Calculated properties

KLiCrO4 in I-4 / PET-MAD-S 1.6 (machine-learned potential) / volume 17.2 A^3/atom [observed: KLiCrO4 (Pna21): volume 15.01 Å³/atom (diffraction)]
YAu5 in F-43m / LDA / density of states within about 0.4 eV of the Fermi energy 0.482 states/eV per atom
V5Ru6Si in Cmmm, (010) face, 6.3 Å film / N12 (remark: doubtful: it includes the strain energy of another functional's geometry) / E_surf 2.77 J m⁻²
tetragonal yttrium orthoniobate, substitutional bismuth impurity at the niobium site, 25% Bi / HSE (remark: doubtful: the cells may differ in a second way, such as a distortion that only some of them made, so their differences needn't come from the stated change) / calculated widest band gap in the vicinity of the Fermi level 3.794 eV / calculated occupied-unoccupied gap 3.794 eV [observed: undoped YNbO4 (monoclinic fergusonite, C2/c): band gap 4.55 eV (powder, UV-vis diffuse reflectance)]
Ba2Mg3In4Al in P-4m2 / HSE / density of states within about 0.4 eV of the Fermi energy 0.373 states/eV per atom
Sc4RuCo3 in P4/mmm / GGA-PBEsol (remark: doubtful) / density of states within about 0.4 eV of the Fermi energy 0.611 states/eV per atom
V3Mo in Immm, (010) surface, 12.8 Å film / HSE / WF 4.88 eV
CdAs2 (cadmium diarsenide) in Pna21, (110) face, 9.9 Å film / r²SCAN / ionization energy 4.74 eV
NaAgF6 in R-3 / r²SCAN / lattice constant a 5.071 Å / cell length c 14.61 Å
MoCo3Si5 in I-4m2, neutral native cobalt interstitial, 36-atom cell, from the pure elements / GGA-PBEsol / formation enthalpy -0.59 eV
CaLaPt4Sn2 in P-6m2 / r²SCAN / density of states within about 0.4 eV of the Fermi energy 0.473 states/eV per atom
Cu4Ni2InSn in Imma / HSE / calculated energy band gap 0.00 eV